We ran r2SCAN meta-GGA on TiBi8F6 (space group C2/m, No. 12) and found that its formation energy is -1.63 eV/atom.
We ran r2SCAN meta-GGA on Ga2Co3Fe3 (space group Pmmm, No. 47) and found that its formation energy is -0.16 eV/atom.
We ran r2SCAN meta-GGA on TiMgO3 (space group R-3c, No. 167) and found that its formation energy is -3.11 eV/atom. Measurements on TiMgO3 (geikielite, rhombohedral, R-3) find a formation enthalpy of -1573 kJ/mol (298 K).
We ran r2SCAN meta-GGA on CsAuSi2Br6 (space group Pa-3) and found that its formation energy is -0.96 eV/atom.
We ran DFT (PBEsol) on Os4MgSc5 (space group P4/m, No. 83) and found that its formation energy is -0.30 eV/atom.
When SiSe2 (space group I-42d, No. 122) is calculated with HSE06 hybrid DFT, the formation energy is -0.50 eV/atom. As measured, SiSe2 (phase not stated) has a formation enthalpy of -177.6 kJ/mol (single crystal, 298.15 K, fluorine combustion calorimetry).
When IrHf2 (space group Fd-3m, No. 227) is calculated with r2SCAN meta-GGA, the formation energy is -0.77 eV/atom.
We ran r2SCAN meta-GGA on TiGeSi (space group C2/c, No. 15) and found that its formation energy is -0.43 eV/atom.
When SnZnO2 (space group Pca21, No. 29) is calculated with r2SCAN+rVV10, the formation energy is -1.53 eV/atom.
When K2CsP (space group P-3m1, No. 164) is calculated with r2SCAN+rVV10, the formation energy is -0.36 eV/atom.
We ran vdW-DF-cx on TcReSe2S2 (space group P-1, No. 2) and found that its formation energy is -0.53 eV/atom.
We ran r2SCAN meta-GGA on TiW2Tc (space group Pmma) and found that its formation energy is -0.27 eV/atom.
When VTaO5 (space group P4/n, No. 85) is calculated with r2SCAN+U+rVV10, the formation energy is -2.73 eV/atom.
When Ca2Al3Si5 (space group Pm) is calculated with r2SCAN meta-GGA, the formation energy is -0.26 eV/atom.
We ran HSE06 hybrid DFT on Cu2TlSbS4 (space group P3121, No. 152) and found that its formation energy is -0.29 eV/atom.
We ran r2SCAN meta-GGA on TaS2 (space group P63/mmc, No. 194) and found that its formation energy is -1.20 eV/atom. When TaS2 (P63/mmc) is measured, the formation enthalpy is -354 kJ/mol (powder, Kubaschewski's thermochemical tables).
When ZnPbTe2 (space group R3m, No. 160) is calculated with HSE06 hybrid DFT, the formation energy is -0.47 eV/atom.
When GaIn15Zn4O4N16 (space group P1, No. 1) is calculated with r2SCAN+rVV10, the formation energy is -0.45 eV/atom.
We ran HSE06 hybrid DFT on MgAs2O6 (space group P42/mnm, No. 136) and found that its formation energy is -1.53 eV/atom.
When BiGa4Sb3 (space group R3m, No. 160) is calculated with r2SCAN meta-GGA, the formation energy is -0.18 eV/atom.
When VTi2CrO5N (space group P1, No. 1) is calculated with r2SCAN meta-GGA, the formation energy is -2.63 eV/atom.
When K6Ta3Nb3O24B4 (space group Pmc21, No. 26) is calculated with r2SCAN meta-GGA, the formation energy is -2.81 eV/atom.
When triclinic WO3 (space group P-1, No. 2) is calculated with r2SCAN+U, the formation energy is -2.20 eV/atom. Measurements on it find a formation enthalpy of -843 kJ/mol (triclinic).
When Li3PbBi3ZnCl16 (space group P2) is calculated with r2SCAN+rVV10, the formation energy is -1.48 eV/atom.
When Mo2TaB3O12 (space group I41/amd, No. 141) is calculated with r2SCAN+U, the formation energy is -2.48 eV/atom.
We ran r2SCAN+rVV10 on SnCdBa8Sb6O24 (space group I-4m2, No. 119) and found that its formation energy is -2.36 eV/atom.
We ran HSE06 hybrid DFT on SnGe5Si4 (space group P1, No. 1) and found that its formation energy is 0.03 eV/atom.
When HfScN2 (space group P63/mmc, No. 194) is calculated with r2SCAN meta-GGA, the formation energy is -2.04 eV/atom.
We ran r2SCAN meta-GGA on SnZrMg2O6 (space group R3, No. 146) and found that its formation energy is -2.82 eV/atom.
We ran r2SCAN meta-GGA on CoTa4Si (space group P4/mcc, No. 124) and found that its formation energy is -0.41 eV/atom.
When double perovskite YBa2SbO6 is calculated with r2SCAN meta-GGA, the formation energy is -2.95 eV/atom.
When WTiSi4 (space group P4/mmm, No. 123) is calculated with DFT (PBEsol), the formation energy is -0.49 eV/atom.